Computed values

crystal; space group; theory; result; measured
rock-salt LuS; Fm-3m; r2SCAN meta-GGA; formation energy per atom -2.07 eV atom⁻¹; formation enthalpy -416.6 kJ/mol (powder, 298 K, Knudsen effusion mass spectrometry with Gibbs-Duhem integration)
KRhTe₂; P3̄m1, trigonal; r²SCAN+rVV10; computed Eg 0.67 eV; -